DFT (PBEsol) run on O3-NaO₂Ti, hafnium incorporated on the titanium sublattice (HfTi), 14.3% Hf-doped finished: average DOS within approximately ±0.4 eV of the Fermi level = 0.427 states/eV per atom
HSE06@PBE run on β-GaSe (P6₃/mmc) finished: calculated Eg^dir = 1.723 eV [lab value: smallest direct gap 1.97 eV (powder, diffuse reflectance)]
PET-OMAD-S (machine-learned potential) run on MgZn3O4 (R-3m) finished: cell volume per atom = 10 Å³/atom
DFT (PBE) run on MoCrAl (I4mm) (remark: doubtful: it includes the strain energy of another functional's geometry) finished: heat of formation = -0.1 eV atom⁻¹
DFT (PBE) run on wurtzite InSb(10-10) surface (P6₃mc), 8.1 Å thick film finished: mean nearest-neighbor separation = 2.834 angstrom, vertical distance between the film's topmost and bottommost nuclei = 6.073 angstrom, shortest nearest-neighbor distance = 2.798 angstrom
r2SCAN meta-GGA run on NbO₅Ta (Pm), nitrogen incorporated on the oxygen sublattice (NO) (next to 2 Ta), 1/20 substitution finished: calculated max. energy gap near EF = 1.317 eV, calculated ε(lowest unoccupied) − ε(highest occupied) = 1.317 eV
DFT-LDA run on 2H-MoSe₂ (P6₃/mmc), neutral selenium vacancy (VSe), 24-atom supercell finished: calculated max. energy gap near EF = 0.212 eV, calculated ε(lowest unoccupied) − ε(highest occupied) = 0.212 eV [lab value: undoped MoSe2 (2H, P63/mmc): band gap 1.16 eV (single crystal, 300 K, FTIR transmission)]
r2SCAN meta-GGA run on LaNiSiZn(100) surface (Cmmm), 6.2 Å thick film finished: electron work function = 3.7 eV